## trigonal Sn2S3Se in No. 156, ε_biax = -0.5% in the (0001) plane
optB88-vdW results
direction-averaged hole mass mh (harmonic mean): 0.689 m_e
strain energy Es: 0.488 meV atom⁻¹
average in-plane stress (tensile positive): -0.643 GPa

## GeHf5N8 in I-4
PBE results
average volume per atom: 14.7 Å³/atom

## trigonal NbWS4 in No. 164, ε_biax = -0.75% in the (0001) plane
GFN1-xTB (tight binding) results
density of electronic states g(E) within roughly 0.4 eV on either side of the Fermi level: 0.497 states/eV per atom

## trigonal MgZn2O3 in No. 156
PBEsol results
electron effective mass m*: 0.21 m_e

## orthorhombic CoFe in No. 65, +1% uniaxial strain parallel to [001]
PBE results
computed bandgap energy: 0.00 eV
lab value: unstrained CoFe (phase not stated): band gap = 0 eV (metallic, no gap)

## rhombohedral InGaO3 in No. 167
MACE-MPA-0 (machine-learned potential) results
average volume per atom: 11.2 Å³/atom
lab value: InGaO3 (P63/mmc): volume = 11.42 Å³/atom (diffraction)

## cubic CoRu2 in No. 225, cell parameters taken from CoCu2
PBEsol results
density of electronic states g(E) within roughly 0.2 eV on either side of the Fermi level: 1.453 states/eV per atom
⟨vF⟩: 3.315 10⁵ m/s
spin polarisation in the vicinity of the Fermi level: -13.16 %
maximum local spin moment: 0.893 Bohr magnetons

## tetragonal TiVFe2 in No. 123, ε_biax = -1% in the (001) plane
PBEsol results
out-of-plane strain ε⊥ for the (001) orientation: 1.068 %